HSE06 predicts that GeMgN2 (R3m) has a calculated E_g (direct) of 1.440 eV. In experiments on GeMgN2 (Pna21), the band gap is 4.28 eV (film, optical transmittance).

PBE gives GeO4Ti (Pnc2) (keeping the SnGeO4 lattice) a calculated E_g (direct) of 2.257 eV.

r2SCAN+D3(BJ)-ATM gives Sc3GaO6 (R3) (at 10 GPa) a volume of 11.2 Å³ per atom.

PBE+D3(BJ) predicts that ordered Hf0.5Zr0.5Cl3 (P312) (P = 3 GPa) has a volume of 21.7 Å³ per atom.

PBEsol predicts that Au2HgSiTe4 (I-42m) has a c44 of 24.36 GPa, a Poisson's ratio from the Hill-averaged bulk and shear moduli of 0.369, a polycrystalline longitudinal sound velocity of 3.126 km s⁻¹, a polycrystalline transverse sound velocity of 1.423 km s⁻¹ and a θ_D from elastic constants of 153.3 K.

PBEsol gives C2TaW (R-3m) a unit-cell edge length a of 3.107 Å, a cell parameter along the c axis of 15.17 Å, a ρ_calc of 15.26 g/cm3 and a mean distance to the closest neighbouring atom of 2.190 Å.

r2SCAN predicts that PbZnO2 (P4mm) (remark: doubtful) has an orientationally averaged effective hole mass (harmonic average) of 0.825 m₀.

PBEsol gives rutile-type O2Zr a calculated bandgap of 3.57 eV. In the lab, O2Zr (phase not stated) shows a band gap of 5.8 eV (gate oxide).

PBE predicts that CoNi3Pt4Si8 (Pm) (uniaxial strain ∥ [001]: +1.6%) has a DOS near E_F (about ±0.4 eV) of 0.287 states/eV per atom, an elastic strain energy of 1.921 meV/atom and a uniaxial stress (tension positive) of 2.840 GPa.

r2SCAN+D3(BJ) gives BrHg (I4/mmm) (uniaxial strain ∥ [100]: -1.6%) a volume of 30.4 Å³ per atom. As measured, unstrained BrHg (I4/mmm) has a volume of 30.00 Å³/atom (diffraction).

r2SCAN predicts that AsFeGaMn (P21) (+0.75% (010) biaxial strain) has a calculated bandgap of 0.00 eV.

MACE-MPA-0+D3(BJ) (machine-learned potential) gives AlInO3 (R32) a G_H of 89.65 GPa, a Young's modulus E in the Hill approximation of 233.1 GPa, a c11 of 345.8 GPa, a c12 of 163.9 GPa, a c13 of 116.6 GPa and a c33 of 283.3 GPa.

PBE+U gives Eu3Ga2Al3 (P63/mmc) a maximum local spin moment of 6.760 Bohr magnetons.

r2SCAN predicts that Sc2GaN3 (Immm) (at 10 GPa) has a volume of 10.4 Å³ per atom.

PBE gives AlCTi2 MAX phase an enthalpy of formation of -0.76 eV per atom.

MACE-MPA-0 (machine-learned potential) gives C2LaNb (P4/mmm) an incompressibility of 174 GPa.

PBE gives Cu2GaInO4 (P-3m1) an incompressibility of 130 GPa.

PBEsol predicts that CMgN2 (R-3m) has a volume of 10.9 Å³ per atom.

r2SCAN gives BaCaNb2O6 (P4/mmm) an enthalpy of formation of -3.04 eV per atom.

PBE gives NbO6Pb2Sc (Amm2) an enthalpy of formation of -2.32 eV per atom.

PBE gives Al2BSb4Sc (P3m1) a volume of 28.5 Å³ per atom.

PBE gives ScInAlN3 (Imm2) an enthalpy of formation of -0.80 eV per atom.

PET-OMat-S+D3(BJ) (machine-learned potential) gives zinc blende CdTe (uniaxial strain ∥ [110]: -2.4%) a volume of 34.5 Å³ per atom. When unstrained CdTe (F-43m) is measured, the volume is 34.01 Å³/atom (diffraction).

PBE predicts that Au2BiSn (P-6m2) (remark: doubtful) has an average band velocity magnitude at E_F of 7.764 10⁵ m/s.